Simulation summary

With rev-vdW-DF2, we obtain for rhombohedral ordered Hg0.5Cd0.5S0.5Te0.5 (space group R3m, No. 160) (ε_biax = +2% in the (0001) plane) an atomic volume of 32 Å³ per atom.
Calculations on orthorhombic AgLuBaS2Te (space group Cmcm, No. 63) with PET-MAD-S 1.6+D3(BJ) (machine-learned potential) yield an atomic volume of 27 Å³ per atom.
Calculations on monoclinic ScLa5P6 (space group C2/m, No. 12) with PBEsol yield an atomic volume of 25 Å³ per atom.
With HSE06, we obtain for orthorhombic TiW2 (space group Cmcm, No. 63) an atomic volume of 16 Å³ per atom.
With r²SCAN+D3(BJ), we obtain for 3R-MoSe2 (space group R3m) an atomic volume of 20 Å³ per atom.
With vdW-DF-cx, we obtain for Sb4Te2S (space group R-3m) an atomic volume of 29 Å³ per atom.
With PET-OMAD-S (machine-learned potential), we obtain for tetragonal TlPd2Pt (space group P4/mmm, No. 123) an atomic volume of 16 Å³ per atom.
Calculations on C8H6O4 (space group P-1) with PET-OMAD-S+D3(BJ) (machine-learned potential) yield an atomic volume of 9 Å³ per atom. In experiments on it, the volume is 9.85 Å³/atom (298 K, diffraction).
Calculations on NaLa2TlSe3S (space group C2/m) (C2/m order with 50% unlike pairs) with PET-MAD-S 1.6 (machine-learned potential) yield an atomic volume of 30 Å³ per atom.
With r²SCAN, we obtain for tetragonal Ag2Au4Y (space group I4/mmm, No. 139) an atomic volume of 19 Å³ per atom.
With HSE06+D3, we obtain for C10H10Br6IN2P (space group C2/m) (at 2 GPa) an atomic volume of 14 Å³ per atom.
Calculations on C6H6N2OS2 (space group P21) with rVV10 yield an atomic volume of 11 Å³ per atom. When it is measured, the volume is 11.79 Å³/atom (203 K, diffraction).
Calculations on theta-CuAl2 (ε_biax = +2.4% in the (100) plane) with r²SCAN+D3(BJ) yield an atomic volume of 15 Å³ per atom. As measured, unstrained CuAl2 (I4/mcm) has a volume of 14.96 Å³/atom (diffraction).
Calculations on monoclinic TiTaSi4 (space group P2/c, No. 13) (ε_biax = -1.5% in the (100) plane) with r²SCAN yield an atomic volume of 14 Å³ per atom.
Calculations on 1T-hafnium(IV) selenide (space group P-3m1, No. 164) with LDA yield an atomic volume of 23 Å³ per atom.
Calculations on cubic RuNb7 (space group Im-3m, No. 229) (+1.5% uniaxial deformation along [001]) with HISS yield an atomic volume of 17 Å³ per atom.
Calculations on Sc4Ag2NiAl (space group R-3m) with PBEsol yield an atomic volume of 18 Å³ per atom.
With HSE06, we obtain for Ni5AgSe (space group P4/mmm) an atomic volume of 13 Å³ per atom.
Calculations on AgInSe2 (space group Fd-3m) with PET-MAD-S 1.6 (machine-learned potential) yield an atomic volume of 22 Å³ per atom. Experimentally, AgInSe2 (I-42d) has a volume of 27.27 Å³/atom (diffraction).
With r²SCAN, we obtain for monoclinic HgCdMg4S6 (space group P2/m, No. 10) an atomic volume of 19 Å³ per atom.
With PBEsol, we obtain for monoclinic Sn3Zn3Se5Te (space group C2/m, No. 12) an atomic volume of 23 Å³ per atom.
With HSE06, we obtain for orthorhombic TiAg2K2Se4 (space group C222, No. 21) an atomic volume of 29 Å³ per atom.
With GFN1-xTB (tight binding), we obtain for cubic CuPt7 (space group Fm-3m, No. 225) (-1% uniaxial deformation along [111]) an atomic volume of 17 Å³ per atom. Experimentally, unstrained CuPt7 (Fm-3m) has a volume of 14.77 Å³/atom (diffraction).
Calculations on Sn3NO4F3 (space group R3) with SevenNet-l3i5 (machine-learned potential) yield an atomic volume of 19 Å³ per atom.
With r²SCAN+D3(BJ), we obtain for tetragonal CHN (at 1 gigapascals) an atomic volume of 12 Å³ per atom.
With r²SCAN, we obtain for rhombohedral ordered Ga0.2Al0.8P0.8As0.2 (space group R3m, No. 160) an atomic volume of 21 Å³ per atom.
With PBEsol, we obtain for ScCu2TaO6 (space group R3) (remark: doubtful) an atomic volume of 11 Å³ per atom.
Calculations on orthorhombic PdMoNb6 (space group Fmmm, No. 69) with r²SCAN yield an atomic volume of 17 Å³ per atom.
Calculations on Hf4Si2GeZn (space group P-6m2) with optB88-vdW yield an atomic volume of 20 Å³ per atom.
With r²SCAN, we obtain for monoclinic ordered GeTe0.5S1.5 (space group C2, No. 5) (-1% uniaxial deformation along [010]) an atomic volume of 27 Å³ per atom.
With PET-MAD-S 1.6 (machine-learned potential), we obtain for Ba2Ca2Cu4BiSb3 (space group Cm) an atomic volume of 26 Å³ per atom.
With MACE-MPA-0 (machine-learned potential), we obtain for Ce3LuTe2SeS (space group Pm) an atomic volume of 27 Å³ per atom.